Formula  Symmetry  Theory  Result  experiment
PdCaP2O7  Imma, No. 74  r²SCAN  electron mass parallel to the a-axis 3.1 mₑ; electron effective mass me* along the c direction 3.2 mₑ  -
zinc indium telluride  I-42m, No. 121  r2SCAN+rVV10  conduction-band effective mass parallel to the ab plane 0.20 mₑ; electron effective mass me* along the c direction 0.22 mₑ  -
Na3I2Cl  Immm  r2SCAN+rVV10  effective mass of electrons along the crystallographic b axis 0.31 mₑ; electron effective mass me* along the c direction 0.32 mₑ; electron mass parallel to the a-axis 0.34 mₑ  -
Fe4CaO6  Cmcm, No. 63  r2SCAN+U  electron mass parallel to the a-axis 5.1 mₑ; electron effective mass me* along the c direction 44 mₑ  -
AgGeTeO6  C2/c, No. 15  r²SCAN  electron effective mass along an axis tilted 20 degrees from [101] 1.4 mₑ; electron effective mass along an axis tilted 15 degrees from [10−1] 8.1 mₑ; effective mass of electrons along the crystallographic b axis 12 mₑ  -
barium metastannate  Pnma, No. 62  r²SCAN  effective mass of electrons along the crystallographic b axis 0.43 mₑ; electron mass parallel to the a-axis 0.43 mₑ; electron effective mass me* along the c direction 0.48 mₑ  BaSnO3 (cubic perovskite, Pm-3m): electron mass 0.19 m_e (doped, film, 300 K, FTIR free carrier absorption with Hall carrier concentration); BaSnO3 (phase not stated): electron mass 0.19 m_e (film, La-doped, extrapolated to conduction band minimum, IR spectroscopy and ellipsometry)
germanium(II) sulfide  I4/m, No. 87  r2SCAN+rVV10  conduction-band effective mass parallel to the ab plane 0.75 mₑ; electron effective mass me* along the c direction 0.44 mₑ  -
PaInGe2O8  I-4m2, No. 119  r²SCAN  conduction-band effective mass parallel to the ab plane 3.0 mₑ; electron effective mass me* along the c direction 17 mₑ  -